DFT results

Sr₃Ga₄O₉ (strontium gallium oxide) [P1̄] by r2SCAN0 → enthalpy of formation -2.58 eV/atom
YIr₂B₂ (yttrium iridium boride) [Fddd] by DFT (r2SCAN) → atomic volume 14.6 Å³/atom; vs experimental value: volume = 14.40 Å³/atom (diffraction)
K₆CoS₄ (potassium cobalt sulfide) [P6₃mc], (101̄0) facet by DFT (r2SCAN) → surface energy 0.29 J/m2
Te₃Se [C2/m] by r2SCAN+rVV10 → shear elastic modulus 9 GPa, Young modulus 25 GPa
calcium selenogallate [Fddd] by r2SCANh → calculated minimum vertical gap between the valence and conduction bands 3.09 eV, calculated band gap including spin-orbit coupling 2.98 eV, crystal density 4.63 g cm⁻³, decomposition energy ΔEd (compound minus competing phases) -10 meV per atom; vs experimental value: density = 4.68 g/cm³ (BaIn2Se4 type, directly measured density)
Fe₁₃Si₂ (iron silicide) [P1̄] by DFT (r2SCAN) → enthalpy of formation -0.12 eV/atom
Hf₂ZrIrN (hafnium zirconium iridium nitride) [Cmcm] by DFT (r2SCAN) → calculated E_gap 0.00 eV
Ca₃GeN₃ [R3̄] by DFT (r2SCAN) → shear elastic modulus 56 GPa, Young modulus 137 GPa
LiVN₂ (lithium vanadium nitride) [Pna2₁] by DFT (r2SCAN) → enthalpy of formation -1.02 eV/atom
Sn3GeO8 [P3221] by hybrid DFT (HSE06) → calculated E_gap 3.99 eV
Ca₂GaIrO₆ (calcium gallium iridium oxide) [P2₁/c] by DFT (r2SCAN) → shear elastic modulus 78 GPa, Young modulus 205 GPa
Sc₉Ga₃O₂ (scandium gallium oxide) [P3̄m1] by DFT (r2SCAN) (remark: the magnetic order is undecided) → maximum on-site magnetic moment 0.26 μB, μ_0M_s 0.16 T, unsigned degree of spin polarisation at EF 15 %, energy of the lowest non-ferromagnetic order relative to the ferromagnetic state 4 meV per magnetic atom